Calculated properties

Crystal	Symmetry	System	Functional	Remark	Result	expt.
CSi2	P3m1	-	PBEsol	-	atomic volume 12.6 Å³/atom	-
Zr2CSi	R-3m	-	revPBE	-	calculated band gap 0.00 eV	-
rutile NiF2	P42/mnm	-	LDA	doubtful	lowest zone-center optical phonon frequency (negative if imaginary) 122.2 cm^-1	-
K2NaNb3S9	P3m1	-	PBE	-	calculated minimum direct band gap 0.647 eV	-
Ge2SiN4	R3m	+1.5% isotropic strain within the (11-20) plane	PBEsol	-	hole conductivity effective mass (directional harmonic mean) 0.694 m_e; E_strained − E_unstrained 7.829 meV atom⁻¹; average in-plane stress (tensile positive) 8.801 GPa	-
NbTe2	P63/mmc	-	LDA	-	atomic volume 24.3 Å³/atom	NbTe2 (C2/m): volume = 26.20 Å³/atom (diffraction)
NbMoCN	P3m1	-	PBE	-	unit-cell edge length a 2.934 angstrom; lattice parameter c 5.785 angstrom; density 8.273 g cm⁻³; average distance from each atom to its closest neighbor 2.207 angstrom; shortest Mo–neighbor distance in the first coordination shell 2.183 angstrom; longest Mo–X distance (X = first-shell neighbor) 2.234 angstrom	-
TaNbO4	Cmmm	-	r2SCAN	-	density of states N(E) averaged over approximately E_F ± 0.2 eV 0.471 states/eV per atom	-
TiNbSi2	Immm	-	PET-MAD-S 1.6 (machine-learned potential)	-	lowest zone-center optical phonon frequency (negative if imaginary) -73.35 cm^-1	-
In2Ge2O7	Fd-3m	under uniaxial strain of +2.4% in the [111] direction	MACE-MPA-0 (machine-learned potential)	-	atomic volume 11.0 Å³/atom	unstrained In2Ge2O7 (C2/m): volume = 12.73 Å³/atom (300 K, diffraction)
CrVO4	Cmmm	-	PBEsol	-	magnetic moment 0.50 Bohr magnetons per atom	-
Nb2S5	I4/mmm	at 2 GPa	PBE	-	atomic volume 33.0 Å³/atom	-
TiSiC2	P3m1	-	HSE06	-	calculated band gap 1.89 eV	-
D022 TaNi3	I4/mmm	-	PBEsol	-	density of states N(E) averaged over approximately E_F ± 0.2 eV 0.370 states/eV per atom; average v_F 4.415 10⁵ m/s; Drude ħω_p (rms average over x, y and z) 4.296 eV; Drude plasma frequency for light polarized in the basal plane 4.529 eV; ħω_p,c 3.789 eV; mean ρ_0 × λ over crystal directions 13.21 10⁻¹⁶ Ω m²	-
Hf2MnNi	P4/mmm	-	MACE-MPA-0 (machine-learned potential)	-	E_form -0.36 eV/atom	-
InBC	P-6m2	-	PBE	-	density of states N(E) averaged over approximately E_F ± 0.2 eV 0.255 states/eV per atom; average v_F 7.161 10⁵ m/s	-
GdFe12C6	R-3m	-	PBE+U	-	E_form 0.01 eV/atom	-
CoNiO4	-	2D sheet	PBE	-	electron work function 7.68 eV	-
Hf2ZrNb2N5	Immm	-	PBEsol	-	density 10.55 g cm⁻³; average distance from each atom to its closest neighbor 2.213 angstrom; unit-cell edge length a 3.149 angstrom; length of lattice vector b 4.452 angstrom; lattice parameter c 15.81 angstrom; ⟨d⟩ from the Zr site to its 6 NNs 2.241 angstrom	-
HfSnS4	P-3m1	-1.2% biaxial strain in the (0001) plane	r2SCAN	-	calculated band gap 1.24 eV	-
AgSn2SbBr8	P4mm	-	PET-OMAD-S (machine-learned potential)	doubtful: it includes the strain energy of another functional's geometry	E_form -0.56 eV/atom	-
HfSnO4	Cmmm	-0.8% isotropic strain within the (100) plane	PBE	-	E_strained − E_unstrained 2.784 meV atom⁻¹; average in-plane stress (tensile positive) -4.157 GPa	-
NbTi3O8	C2/m	-2.4% biaxial strain in the (100) plane	r2SCAN	-	E_strained − E_unstrained 12.25 meV atom⁻¹; average in-plane stress (tensile positive) -7.392 GPa	-
Co21Cd2B6	Fm-3m	-	PBE	-	largest atomic spin magnetic moment 1.750 Bohr magnetons	-
FeCo2NiB4	Pm	-	PET-OMat-S (machine-learned potential)	-	Hill shear modulus 135.5 GPa; isotropic Young's modulus in the Voigt–Reuss–Hill (VRH) scheme 349.7 GPa; VRH Poisson's ratio 0.291; longitudinal sound velocity v_l (polycrystalline) 7.933 km s⁻¹; aggregate shear-wave velocity V_S 4.310 km s⁻¹; θ_D from elastic constants 720.5 K	-
NaBiHf2O6	R3	-	MACE-MPA-0 (machine-learned potential)	-	lowest zone-center optical phonon frequency (negative if imaginary) 92.89 cm^-1	-
LaCuOS	P4/nmm	+3% uniaxial strain along [110]	PET-MAD-S 1.6 (machine-learned potential)	-	atomic volume 16.9 Å³/atom	unstrained LaCuOS (P4/nmm): volume = 17.00 Å³/atom (diffraction)
TiNiSi4	R-3m	-	SCAN	-	density of states N(E) averaged over approximately E_F ± 0.2 eV 0.317 states/eV per atom	-
VWO5	Pmn21	-	MACE-MPA-0 (machine-learned potential)	-	Hill shear modulus 54.26 GPa; isotropic Young's modulus in the Voigt–Reuss–Hill (VRH) scheme 143.2 GPa; VRH Poisson's ratio 0.319; longitudinal sound velocity v_l (polycrystalline) 6.085 km s⁻¹; aggregate shear-wave velocity V_S 3.134 km s⁻¹; θ_D from elastic constants 438.6 K	-
zinc-blende GaBi	F-43m	-3% biaxial strain in the (110) plane	PBE	-	density of states N(E) averaged over approximately E_F ± 0.2 eV 0.120 states/eV per atom; E_strained − E_unstrained 13.27 meV atom⁻¹; average in-plane stress (tensile positive) -2.150 GPa	-
Mg6SSe4Te	P3m1	-	PBE	without LO-TO splitting	highest Γ-point phonon frequency 358 cm^-1	-
YSc2Ga3N6	C2	-	PBEsol	-	unit-cell edge length a 5.516 angstrom; length of lattice vector b 9.290 angstrom; lattice parameter c 5.489 angstrom; density 5.972 g cm⁻³; average distance from each atom to its closest neighbor 2.125 angstrom; β angle of the conventional unit cell 111.1 °	-